Calculations on LaLi2AgP2 in P-3m1 (+3% uniaxial strain along [0001], other dimensions held) with PBEsol+D3(BJ) (remark: doubtful: the gap is so narrow that the bands may be crossed or inverted) yield a calculated electronic band gap of 0.1 eV.
With GGA-PBEsol, we obtain for BiRbK2F6 in R3 a calculated Eg^dir of 4.913 eV.
With SCAN+rVV10, we obtain for Cd2Ba3Sb4 in C2/m an atomic volume of 35 A^3/atom. Measurements on it find a volume of 34.31 Å³/atom (120 K, diffraction).
Calculations on ordered Sn0.5Ge0.5Se0.5Te0.5 in Pmc2_1 with optB88-vdW yield an atomic volume of 31 A^3/atom.
Calculations on SnCoCuAu in P3m1 (at 5 GPa) with HSEsol yield an average DOS within approximately ±0.2 eV of the Fermi level of 0.270 states/eV per atom and an average electron speed at the Fermi level of 6.528 10⁵ m/s.
Calculations on CaSbNO2 in Ima2 with r²SCAN yield a ΔEf of -1.5 eV/atom.
With GGA-PBEsol, we obtain for Sr3AsIBr2 in P4/mmm a ΘD (elastic) of 213.8 K.
With GGA-PBEsol, we obtain for Cu2Pd in I4/mmm an average DOS within approximately ±0.2 eV of the Fermi level of 0.280 states/eV per atom, an average electron speed at the Fermi level of 8.517 10⁵ m/s, a free-carrier plasma energy averaged over all directions of 6.574 eV, an in-plane Drude plasma frequency of 6.311 eV, an ωp ∥ c of 7.070 eV and a ρ × λ (directional average) of 9.867 10⁻¹⁶ Ω m².
With MACE-MPA-0 (machine-learned potential), we obtain for B3AlP3As in Amm2 (remark: without LO-TO splitting) a maximum zone-center phonon frequency (no LO-TO splitting) of 534 cm-1.
With r2SCAN+rVV10, we obtain for MnCaTe2O8 in C2/m a direction-averaged hole mass mh (harmonic mean) of 0.450 m₀ and a max. atomic spin moment ms of 2.597 Bohr magnetons.
Calculations on Ga6N4PAs in P3m1 with GGA-PBEsol (remark: without LO-TO splitting) yield a maximum zone-center phonon frequency (no LO-TO splitting) of 636 cm-1.
Calculations on Nb2H in C2/m with PET-OMAD-S (machine-learned potential) yield a G_VRH of 56.30 GPa, a polycrystalline Young's modulus (Hill) of 151.8 GPa, a Poisson's ratio νH in the Hill approximation of 0.348, a longitudinal wave speed cL in a polycrystal of 5.410 km/s, a polycrystalline shear wave velocity of 2.610 km/s and a ΘD (elastic) of 376.2 K.